DFT results

Within r2SCAN, Tl<sub>4</sub>SnSe<sub>8</sub> (R3m, rhombohedral) (under uniaxial strain of -1.5% in the [0001] direction) is found to have a strain averaged over the two transverse directions of 0.449 %.

Zr<sub>5</sub>SSe<sub>9</sub> (P3m1, trigonal) ((0001) in-plane biaxial strain of -2%) was studied in HSEsol, where its calculated minimum direct band gap equals 1.519 eV.

Within r2SCAN+D3(BJ), Bi<sub>4</sub>Ti<sub>3</sub>O<sub>12</sub> (I4/mmm, tetragonal) is found to have a lattice parameter along the a axis of 3.808 angstrom, a c of 32.54 angstrom, a ρ of 8.246 g/cm^3 and an average nearest-neighbor distance ⟨d<sub>NN</sub>⟩ of 2.033 angstrom. Experimentally, it has a = 3.866 Å (Aurivillius, I4/mmm) and a density of 7.96 g/cm³ (tetragonal).

Co<sub>3</sub>Al<sub>2</sub> (P4/mmm, tetragonal) ((001) in-plane biaxial strain of +1.5%) was studied in rSCAN, where its magnetization M equals 0.53 Bohr magnetons per atom.

Within PBEsol, Co<sub>5</sub>Ni<sub>3</sub> (I-4m2, tetragonal) is found to have a magnetization M of 1.27 Bohr magnetons per atom.

Within BEEF-vdW, Pb5SnZnSe7 (R3m) is found to have a volume of 29.6 A^3/atom.

SrCu<sub>2</sub>PF<sub>8</sub> (P-1, triclinic) was studied in PBEsol, where its mean density of states in a window of roughly ±0.4 eV centred on E<sub>F</sub> equals 0.306 states/eV per atom.

Hf8Pt (I4/mmm) was studied in r2SCAN+D3(BJ)-ATM, where its formation enthalpy equals -0.12 eV atom⁻¹.

Mo<sub>3</sub>B<sub>4</sub> (Immm, orthorhombic) was studied in r2SCAN, where its calculated E<sub>gap</sub> equals 0.00 eV.

GaIn<sub>3</sub>AlN<sub>5</sub> (R3m, rhombohedral) (fixed ScIn<sub>3</sub>AlN<sub>5</sub> cell) was studied in PBEsol, where its Hill-averaged shear modulus G<sub>H</sub> equals 64.98 GPa, its E<sub>VRH</sub> equals 166.3 GPa, its C<sub>11</sub> equals 223.2 GPa, its C<sub>12</sub> equals 78.27 GPa, its C<sub>13</sub> equals 63.71 GPa and its C<sub>33</sub> equals 276.2 GPa.

Ga<sub>2</sub>AlB<sub>2</sub>P<sub>5</sub> (R3m, rhombohedral) (R3m-type order, 36% pairs of dissimilar atoms) was studied in GAM, where its calculated E<sub>gap</sub> equals 1.12 eV.

Within PBEsol, FePt<sub>4</sub>Pd<sub>4</sub> (I4/mmm, tetragonal) (fixed FePt<sub>4</sub>Ni<sub>4</sub> cell) is found to have an average nearest-neighbor distance ⟨d<sub>NN</sub>⟩ of 2.560 angstrom and a mean distance d<sub>avg</sub> of the 12 nearest atoms from the Pd site of 2.610 angstrom.

Within PET-MAD-S 1.6 (machine-learned potential), Nb<sub>3</sub>Au<sub>2</sub> (I4/mmm, tetragonal) is found to have an incompressibility of 147 GPa.

BaPbAs (P2<sub>1</sub>/m, monoclinic) was studied in TM, where its calculated E<sub>gap</sub> equals 0.00 eV.

Within HSE06, AlSiO<sub>3</sub> (P-31m, trigonal) (under uniaxial strain of -1% in the [1-100] direction) is found to have a strain averaged over the two transverse directions of 0.234 %.

Within HSE06, In<sub>4</sub>BiS<sub>3</sub> (I4/mmm, tetragonal) (remark: doubtful: it includes the strain energy of another functional's geometry) is found to have a formation enthalpy of -0.30 eV atom⁻¹.

Within PBEsol, Cu<sub>2</sub>FeAl (Fm-3m, cubic) (remark: not the ground state) is found to have a ρ of 7.175 g/cm^3, an average nearest-neighbor distance ⟨d<sub>NN</sub>⟩ of 2.508 angstrom, a lattice parameter along the a axis of 5.792 angstrom and a mean distance d<sub>avg</sub> of the 8 nearest atoms from the Cu site of 2.508 angstrom. In the lab, it shows a = 5.905 Å (polycrystal, X-ray diffraction).

Within r2SCAN+rVV10, MnAl2TiO6 (R3) (+0.5% biaxial strain in the (0001) plane) (remark: not the ground state) is found to have a volume of 9.5 A^3/atom.

Within r2SCAN, Cd<sub>3</sub>Hg<sub>2</sub>SSe<sub>4</sub> (R3m, rhombohedral) (under uniaxial strain of +1% in the [0001] direction) is found to have a strain averaged over the two transverse directions of -0.314 %.

Mg<sub>2</sub>Zn<sub>2</sub>SeTe<sub>3</sub> (P3m1, trigonal) was studied in PBE0, where its calculated minimum direct band gap equals 3.046 eV.

Pt<sub>2</sub>Se<sub>3</sub> (R-3m, rhombohedral) ((0001) in-plane biaxial strain of -1%) was studied in r2SCAN+D3(BJ), where its calculated E<sub>gap</sub> equals 0.00 eV.

Within TPSS, TaNbCN (R-3m, rhombohedral) (uniaxial [0001] strain of +3.6%, laterally clamped) is found to have a mean density of states in a window of roughly ±0.2 eV centred on E<sub>F</sub> of 0.286 states/eV per atom.

AuNiSn (P-62m, hexagonal) was studied in PBEsol, where its calculated E<sub>gap</sub> equals 0.00 eV.

K2PbBr6 (I4/m) was studied in PBEsol, where its formation enthalpy equals -1.19 eV atom⁻¹.

Sc<sub>5</sub>InN<sub>6</sub> (P2/m, monoclinic) was studied in TPSS, where its hole effective mass (harmonic mean over directions) equals 0.437 m_e.

Within r2SCAN+D3(BJ), C4HClN2S2 (P21/c) is found to have a lowest zone-center optical phonon frequency (negative if imaginary) of 24.82 1/cm.

AgAlSTe (Cc, monoclinic) (P1-type order, 67% pairs of dissimilar atoms) was studied in r2SCAN, where its total-energy difference E − E(ordered I212121) equals -5.621 meV/atom.

Within RPA@PBEsol, Fe<sub>3</sub>Co<sub>3</sub>Pd<sub>2</sub> (Fmmm, orthorhombic) (remark: doubtful: it includes the strain energy of another functional's geometry) is found to have a formation enthalpy of -0.03 eV atom⁻¹.

NbIrGa<sub>5</sub> (P4/mmm, tetragonal) (at 15 GPa) was studied in LAK, where its volume equals 15.4 A^3/atom.

Sn<sub>4</sub>SiCGe<sub>4</sub> (P1, triclinic) ((001) in-plane biaxial strain of +1%) was studied in PBEsol, where its volume equals 24.0 A^3/atom.

Within MACE-MPA-0 (machine-learned potential), Rb<sub>2</sub>Sb<sub>2</sub>OSe<sub>3</sub> (P1, triclinic) is found to have a lowest zone-center optical phonon frequency (negative if imaginary) of 29.34 1/cm.

Within HSE12s, AgZn5Ga4 (R-3m) is found to have a mean density of states in a window of roughly ±0.2 eV centred on E<sub>F</sub> of 0.235 states/eV per atom.